Simulation summary

Q: What does HSE06 hybrid DFT give for BaIrRhP$_2$ (I-4m2) (remark: without LO-TO splitting)?
A: The maximum zone-center phonon frequency (no LO-TO splitting) is 430 cm^-1.

Task: estimate the r2SCAN meta-GGA result for Sn4PbGeS2Te4 (Cm) (remark: without LO-TO splitting).
Answer: maximum zone-center phonon frequency (no LO-TO splitting) 253 cm^-1

Task: estimate the DFT (PBEsol) result for MgHgC$_4$N$_4$S$_4$ (I-4) (lattice fixed to that of CdHgC$_4$N$_4$S$_4$) (remark: without LO-TO splitting).
Answer: maximum zone-center phonon frequency (no LO-TO splitting) 2155 cm^-1

Task: estimate the DFT (PBEsol) result for L12 AuPd3 (Pm-3m) (remark: without LO-TO splitting).
Answer: maximum zone-center phonon frequency (no LO-TO splitting) 211 cm^-1

Task: estimate the DFT (PBEsol) result for V$_3$W$_5$ (Im-3m) (remark: without LO-TO splitting).
Answer: maximum zone-center phonon frequency (no LO-TO splitting) 301 cm^-1

Q: What does rVV10 give for Sn$_3$H$_{12}$GaN (R3m) (remark: without LO-TO splitting)?
A: The maximum zone-center phonon frequency (no LO-TO splitting) is 1908 cm^-1.

Task: estimate the r2SCAN+D3(BJ) result for yttrium orthoaluminate (Imma) (remark: without LO-TO splitting).
Answer: maximum zone-center phonon frequency (no LO-TO splitting) 789 cm^-1

Task: estimate the r2SCAN meta-GGA result for Cd4HgSeTe4 (I-4) (remark: without LO-TO splitting).
Answer: maximum zone-center phonon frequency (no LO-TO splitting) 171 cm^-1

Q: What does MACE-MPA-0 (machine-learned potential) give for La$_3$AlC (Pm-3m) (lattice fixed to that of La$_3$AlO) (remark: without LO-TO splitting)?
A: The maximum zone-center phonon frequency (no LO-TO splitting) is 174 cm^-1.

Q: What does r2SCAN meta-GGA give for InGaBAlP4 (Pm) (-3.6% uniaxial strain along [001]) (remark: without LO-TO splitting)?
A: The maximum zone-center phonon frequency (no LO-TO splitting) is 658 cm^-1.

Q: What does PET-OMat-S (machine-learned potential) give for Cu2NiSiSe2Te2 (C2) (remark: without LO-TO splitting)?
A: The maximum zone-center phonon frequency (no LO-TO splitting) is 338 cm^-1.

Task: estimate the DFT (PBEsol) result for SrGeSSe (P4/mmm) (remark: without LO-TO splitting).
Answer: maximum zone-center phonon frequency (no LO-TO splitting) 275 cm^-1

Task: estimate the DFT (PBEsol) result for CaCu3B (P4mm) (remark: without LO-TO splitting).
Answer: maximum zone-center phonon frequency (no LO-TO splitting) 506 cm^-1

Q: What does DFT (PBEsol) give for TaCuSn (P6$_3$/mmc) (remark: without LO-TO splitting)?
A: The maximum zone-center phonon frequency (no LO-TO splitting) is 207 cm^-1.

Q: What does r2SCAN meta-GGA give for magnesium metasilicate (C2/m) (remark: without LO-TO splitting)?
A: The maximum zone-center phonon frequency (no LO-TO splitting) is 1050 cm^-1.
In experiments on MgSiO3 (R-3), the highest zone-centre phonon is 802 cm⁻¹ (powder, 293 K, Raman spectroscopy).

Q: What does optB88-vdW give for delafossite ScCuO2 (R-3m) (+1.5% biaxial strain in the (11-20) plane, other dimensions held) (remark: without LO-TO splitting)?
A: The maximum zone-center phonon frequency (no LO-TO splitting) is 645 cm^-1.

Q: What does DFT (PBEsol) give for BaAg2Si2 (I4/mmm) (+2% biaxial strain in the (110) plane, other dimensions held) (remark: without LO-TO splitting)?
A: The maximum zone-center phonon frequency (no LO-TO splitting) is 314 cm^-1.

Task: estimate the PET-OMat-S (machine-learned potential) result for Mg$_2$Co$_3$In (Cmmm) (lattice fixed to that of Mg$_2$Rh$_3$In) (remark: without LO-TO splitting).
Answer: maximum zone-center phonon frequency (no LO-TO splitting) 266 cm^-1

Task: estimate the DFT (PBEsol) result for CdHgZn$_2$S$_4$ (Cm) (uniaxially strained by -1.5% along [010]) (remark: without LO-TO splitting).
Answer: maximum zone-center phonon frequency (no LO-TO splitting) 319 cm^-1

Q: What does HSE12 give for ScZr$_3$ (P4/mmm) (remark: without LO-TO splitting)?
A: The maximum zone-center phonon frequency (no LO-TO splitting) is 169 cm^-1.

Task: estimate the HSE06 hybrid DFT result for Fr$_2$MoOI$_5$ (I4mm) (uniaxially strained by -3% along [110]) (remark: not the ground state; without LO-TO splitting).
Answer: maximum zone-center phonon frequency (no LO-TO splitting) 1025 cm^-1

Task: estimate the PET-OMAD-S (machine-learned potential) result for RbSnSb (P3m1) (remark: without LO-TO splitting).
Answer: maximum zone-center phonon frequency (no LO-TO splitting) 160 cm^-1

Q: What does DFT (PBEsol) give for Al$_5$P$_4$As (I-4m2) (remark: without LO-TO splitting)?
A: The maximum zone-center phonon frequency (no LO-TO splitting) is 466 cm^-1.

Task: estimate the MACE-MPA-0 (machine-learned potential) result for TaNbAs$_4$ (Cm) (uniaxially strained by +3% along [001]) (remark: without LO-TO splitting).
Answer: maximum zone-center phonon frequency (no LO-TO splitting) 255 cm^-1

Q: What does r2SCAN+D3(BJ) give for Te2Se (R3m) (+2.4% biaxial strain in the (0001) plane) (remark: without LO-TO splitting)?
A: The maximum zone-center phonon frequency (no LO-TO splitting) is 192 cm^-1.

Q: What does DFT (PBEsol) give for Zr$_2$TiMo$_3$N$_6$ (P312) (remark: without LO-TO splitting)?
A: The maximum zone-center phonon frequency (no LO-TO splitting) is 625 cm^-1.

Task: estimate the DFT (PBEsol) result for Hg$_3$S$_2$Te (I-4m2) (remark: without LO-TO splitting).
Answer: maximum zone-center phonon frequency (no LO-TO splitting) 247 cm^-1

Task: estimate the DFT (PBEsol) result for ZrTiNi$_2$Ge$_4$ (P4mm) (under an applied pressure of 20 GPa) (remark: without LO-TO splitting).
Answer: maximum zone-center phonon frequency (no LO-TO splitting) 330 cm^-1

Task: estimate the BEEF-vdW result for KAuSe$_2$ (P4/mbm) (under biaxial strain of -2% in the (100) plane) (remark: without LO-TO splitting).
Answer: maximum zone-center phonon frequency (no LO-TO splitting) 212 cm^-1
Measurements on unstrained KAuSe2 (P4/mbm) find a highest zone-centre phonon of 231 cm⁻¹ (far-infrared absorption).

Q: What does r2SCAN meta-GGA give for Mg2Hg2SSeTe2 (Cmm2) (on the lattice of Cd2Hg2SSeTe2) (remark: without LO-TO splitting)?
A: The maximum zone-center phonon frequency (no LO-TO splitting) is 300 cm^-1.

Q: What does DFT (PBEsol) give for LuY$_3$Ag$_2$ (P4/mmm) (remark: without LO-TO splitting)?
A: The maximum zone-center phonon frequency (no LO-TO splitting) is 147 cm^-1.

Q: What does r2SCAN meta-GGA give for Ga$_3$AlAsSb$_3$ (Pmm2) (under biaxial strain of +1.2% in the (100) plane) (remark: without LO-TO splitting)?
A: The maximum zone-center phonon frequency (no LO-TO splitting) is 329 cm^-1.